| compound | space group | system | method | volume [Å³ per atom] | experimental value |
|---|---|---|---|---|---|
| wurtzite SiGe | P63mc | - | DFT (r2SCAN) | 21.4 | - |
| ZnMgO2 | R-3m | - | revPBE | 10.1 | - |
| Ga4PAs3 | R3m | +0.5% biaxial strain in the (0001) plane | DFT-PBE | 23.2 | - |
| NiAs-type BiPt | - | - | DFT-PBEsol | 22.6 | volume = 22.13 Å³/atom (diffraction) |
| W3Hf3C5 | Cm | +1.5% biaxial strain in the (001) plane | DFT (r2SCAN) | 12.4 | - |
| BiLiCs2Cl6 | P4/mmm | - | PET-OMat-S (machine-learned potential) | 33.5 | - |
| Mn6GaBi | P-6m2 | -0.8% uniaxial strain along [0001] | DFT-PBE | 13.5 | - |
| La4ZnAs4O | P-43m | - | DFT-PBEsol | 24.5 | - |